First-principles data

Formula, Symmetry, Case, Functional, Remark, Result, experiment
alpha-cristobalite SiO2, -, -, revPBE, doubtful: it includes the strain energy of another functional's geometry, formation enthalpy -2.66 eV per atom, "formation enthalpy = -909.5 kJ/mol (α-cristobalite, 298 K)"
Hf2ZrSe6, P-3m1, "(0001) biaxial strain, ε_∥ = +1.6%, ε_⊥ = 0", HSE06@PBE, -, calculated energy gap 1.09 eV, -
CsLaS2, R-3m, -, HSE06@PBE, -, calculated minimum vertical band gap 3.665 eV, -
W3O5Se4, Amm2, pressurized to 0.5 GPa, rev-vdW-DF2, -, maximum first-shell W–neighbour separation r_max 1.951 Å; relative volume variation -1.577 %, -
WVSe4, P-6m2, on the lattice of WVS4, DFT (LDA), -, net spin moment 0.00 μB per atom, -
Pt3Pd5, Cmm2, under biaxial strain of +1% in the (001) plane, MACE-MPA-0 (machine-learned potential), -, average volume per atom 15.6 A^3/atom, -
Ti4InAlN2, P-6m2, -, MACE-MPA-0 (machine-learned potential), -, average volume per atom 13.9 A^3/atom, -
Pb2HfZrO6, Fm-3m, -, DFT-PBE, -, average volume per atom 14.5 A^3/atom, -
Ta5N6, P6_3/mcm, -, PET-MAD-S 1.6 (machine-learned potential), -, average volume per atom 11.1 A^3/atom, volume = 10.92 Å³/atom (diffraction)
GeHf2O6, C222, at 0.5 GPa, DFT-PBEsol, -, maximum first-shell O–neighbour separation r_max 1.929 Å; relative volume variation -0.625 %, -
anatase-type SnO2, -, -, DFT-PBEsol, -, static ε_r 9.6, "SnO2 (cassiterite, P42/mnm): static permittivity = 14 (natural mineral, dielectric-liquid separation method)"
InAlPSb, P3m1, -, r2SCAN+D3(BJ), -, calculated minimum vertical band gap 0.447 eV, -
Ag2InSn, P3m1, under biaxial strain of +2% in the (0001) plane, DFT-PBEsol, doubtful, DOS within ~0.2 eV of E_F 0.345 states/eV per atom, -
CsCl-type VRu, -, -, PET-MAD-S 1.6 (machine-learned potential), -, formation enthalpy -0.29 eV per atom, -
ZrTiSi2, P2/m, -, DFT-PBEsol, -, average Si-site bond length (12 nearest neighbors) 2.836 Å, -
W3MoSe4Te4, Pm, +3.6% shear strain between [001] and [010], r2SCAN+rVV10, -, mean nearest-neighbour (NN) spacing 2.609 Å; d_min(Te–first shell) 2.687 Å; maximum first-shell Te–neighbour separation r_max 2.819 Å, -